Simulation summary

* MgHgS2 (R3m), Ga substituting for Hg, under +1.5% of biaxial strain in the (0001) plane ({111} on the underlying cubic axes), 1 in 7: DFT-PBEsol lattice constant a 4.158 angstrom, c 19.35 angstrom, average bond length at the dopant site (4 nearest neighbors) 2.314 angstrom, change in average atomic volume -0.789 %
* InP (indium phosphide), (110)-oriented slab, about 8 Å thick: DFT-PBE lattice constant a 4.213 angstrom, length of lattice vector b 5.959 angstrom, avg. NN distance r$_{NN}$ 2.557 angstrom, thickness d from the bottommost to the topmost atom 6.822 angstrom
* Cu$_2$S$_3$O$_{12}$ (R$\bar{3}$), $\mathrm{Zn_{Cu}}$ (site 2 of 2), 1 in 4: DFT-PBE lattice constant a 8.278 angstrom, c 22.47 angstrom, average bond length at the dopant site (6 nearest neighbors) 2.104 angstrom, change in average atomic volume -1.083 %
* cubic perovskite potassium manganese fluoride: DFT-PBE (remark: not the ground state) lattice constant a 4.265 angstrom; vs measured: a = 4.189 Å (298 K, diffraction)
* ilmenite-type magnesium metastannate: DFT-PBE lattice constant a 5.329 angstrom, c 14.29 angstrom, crystal density 5.417 g cm⁻³, avg. NN distance r$_{NN}$ 2.063 angstrom, mean Sn–neighbor distance (6 nearest neighbors) 2.108 angstrom; vs measured: a = 5.234 Å (rhombohedral)
* In$_2$Ga$_2$Se$_3$Te (P3m1), $\mathrm{Sb_{Te}}$, 1 in 4: PBE+D3(BJ) lattice constant a 3.931 angstrom, c 16.75 angstrom, average bond length at the dopant site (3 nearest neighbors) 2.839 angstrom, change in average atomic volume -0.719 %
* K$_5$Te$_3$ (P$\bar{1}$), $\mathrm{Bi_{Te}}$ (10-fold site), 1 in 12: DFT-PBE lattice constant a 6.601 angstrom, length of lattice vector b 10.41 angstrom, c 10.24 angstrom, average bond length at the dopant site (10 nearest neighbors) 3.865 angstrom, change in average atomic volume 0.866 %
* BaZnO$_2$ (barium zincate) (P3$_1$21): DFT-PBE lattice constant a 5.970 angstrom, c 6.826 angstrom, crystal density 5.550 g cm⁻³, avg. NN distance r$_{NN}$ 2.135 angstrom, mean Ba–neighbor distance (4 nearest neighbors) 2.708 angstrom; vs measured: a = 5.927 Å (hexagonal, distorted low-quartz type)
* rutile iridium oxide, $\mathrm{F_{O}}$, 1 in 16: DFT-PBEsol lattice constant a 4.497 angstrom, c 3.165 angstrom, average bond length at the dopant site (3 nearest neighbors) 2.072 angstrom, change in average atomic volume 1.074 %
* Nb$_3$CN$_2$ (R32): DFT (LDA) lattice constant a 5.110 angstrom, c 8.497 angstrom
* LiSb (P4/mmm), Ga substituting for Li, 1 in 16: DFT-r2SCAN lattice constant a 3.180 angstrom, c 4.299 angstrom, average bond length at the dopant site (12 nearest neighbors) 3.155 angstrom, change in average atomic volume 1.327 %
* HfPtSi2 (Pmn21): DFT-PBEsol lattice constant a 4.080 angstrom, length of lattice vector b 5.696 angstrom, c 5.238 angstrom
* cubic strontium disilicide, $\mathrm{Ge_{Si}}$, 1 in 16: DFT-r2SCAN lattice constant a 6.556 angstrom, average bond length at the dopant site (3 nearest neighbors) 2.460 angstrom, change in average atomic volume 0.576 %
* Hf$_5$VC$_2$N$_4$ (Cm), $\mathrm{Zr_{Hf}}$ (site 3 of 5), 1 in 15: DFT-PBEsol lattice constant a 10.51 angstrom, length of lattice vector b 3.188 angstrom, c 8.958 angstrom, average bond length at the dopant site (6 nearest neighbors) 2.260 angstrom, change in average atomic volume 0.185 %
* FeCo$_3$PtNi$_3$ (Pmm2), $\mathrm{Ir_{Co}}$ (site 2 of 2), 16.7% Ir: DFT-PBEsol lattice constant a 3.552 angstrom, length of lattice vector b 5.102 angstrom, c 5.043 angstrom, average bond length at the dopant site (12 nearest neighbors) 2.554 angstrom, change in average atomic volume 2.503 %
* L12 Ag$_3$Mg (Pm$\bar{3}$m): DFT-PBE lattice constant a 4.161 angstrom, crystal density 8.018 g cm⁻³, avg. NN distance r$_{NN}$ 2.942 angstrom, shortest interatomic distance d$_{min}$ 2.942 angstrom; vs measured: a = 4.109 Å (diffraction)
* Sn$_2$S$_3$Te (P3m1), $\mathrm{Sb_{Te}}$, 1 in 4: PBE+D3(BJ) lattice constant a 3.730 angstrom, c 12.41 angstrom, average bond length at the dopant site (3 nearest neighbors) 2.845 angstrom, change in average atomic volume 1.788 %
* SbBr$_3$ (antimony tribromide) (C2/m): PBE+D3(BJ) lattice constant a 6.992 angstrom, length of lattice vector b 12.12 angstrom, c 6.821 angstrom, crystal density 4.412 g cm⁻³, avg. NN distance r$_{NN}$ 2.828 angstrom, cell angle beta (conventional cell) 109.7 °; vs measured: SbBr3 (phase not stated): density = 4.35 g/cm³ (298 K)
* InGaS$_2$ (Pmn2$_1$): DFT-PBEsol lattice constant a 3.772 angstrom, c 10.16 angstrom, crystal density 4.848 g cm⁻³, avg. NN distance r$_{NN}$ 2.382 angstrom
* InGaAl2Se6 (Cm): DFT-r2SCAN lattice constant a 16.83 angstrom, length of lattice vector b 3.804 angstrom, c 10.77 angstrom, cell angle beta (conventional cell) 124.6 °
* TiNi$_2$AuZn$_2$ (P4mm): DFT-PBE lattice constant a 2.956 angstrom, c 9.530 angstrom
* Mo$_2$S$_3$Se (P2$_1$/m): r2SCAN+D3(BJ) lattice constant a 5.541 angstrom, length of lattice vector b 3.201 angstrom, c 12.55 angstrom
* GeSb$_2$Se$_2$Te$_2$ (R$\bar{3}$m), $\mathrm{Br_{Se}}$, 1 in 8: DFT-PBEsol lattice constant a 4.088 angstrom, c 38.79 angstrom, average bond length at the dopant site (6 nearest neighbors) 3.140 angstrom, change in average atomic volume 1.661 %
* LaLuTa$_2$O$_8$ (C2), $\mathrm{Hf_{Ta}}$ (site 1 of 2), 1 in 4: DFT-PBE lattice constant a 7.136 angstrom, length of lattice vector b 11.19 angstrom, c 5.158 angstrom, average bond length at the dopant site (4 nearest neighbors) 2.021 angstrom, change in average atomic volume 0.610 %